r²SCAN+SOC run on ThOs2B2 [Fddd, #70], ε_biax = +1.5% in the (010) plane, all other strains zero finished: density of states N(E) averaged over approximately EF ± 0.2 eV = 0.294 states/eV per atom
HSE03 run on Sc2RuAlO6 [I4/m, #87] finished: computed band gap Eg = 0.00 eV
GGA-PBEsol run on elpasolite Cs2LiLaCl6, shear strain of +1.5% between the [001] and [110] directions finished: average high-frequency dielectric constant = 3.025, isotropically averaged refractive index n(λ → ∞) = 1.739
GGA-PBE run on ordered Sn0.8125Si0.1875 [P3m1, #156] finished: density of states N(E) averaged over approximately EF ± 0.4 eV = 0.125 states/eV per atom
GGA-PBE run on MoReS6 [P4/m, #83], under 2 GPa finished: V/N = 20.4 Å³ per atom
HSE03 run on SnBr2 [P-3m1, #164] finished: computed minimum direct band gap = 2.541 eV; vs lab value: SnBr2 (Pnma): band gap = 3.4 eV (powder, 300 K, diffuse reflectance)
GW (G₀W₀@PBE) run on 1T-SnSe2 [P-3m1], +1.2% biaxial strain in the (0001) plane finished: computed minimum direct band gap = 1.025 eV; vs lab value: unstrained SnSe2 (CdI2 type, P-3m1): smallest direct gap = 1.97 eV (single crystal, 77 K, allowed direct transitions, optical absorption edge)
GGA-PBEsol run on L21 NbRu2Al finished: a-axis lattice constant = 6.122 Å, crystal density = 9.322 g/cm³, avg. NN distance rNN = 2.651 Å; vs lab value: a = 6.15 Å (295 K, powder X-ray diffraction)
PBE+D3(BJ) run on zinc-blende MgTe finished: computed minimum direct band gap = 2.530 eV; vs lab value: band gap = 3.4 eV (zincblende, direct, low temperature)
DFT-LDA run on ordered GaTe0.5Se0.5 [P3m1, #156] finished: C33 = 32.10 GPa, C44 = 12.09 GPa, Poisson's ratio from the Hill-averaged bulk and shear moduli = 0.240
mBJ run on K3CrF6 [Fm-3m, #225] finished: net spin moment = 0.30 μB per atom
GGA-PBE run on Mg2ZnO3 [P-3m1, #164], under uniaxial strain of -3.6% in the [0001] direction finished: V/N = 9.6 Å³ per atom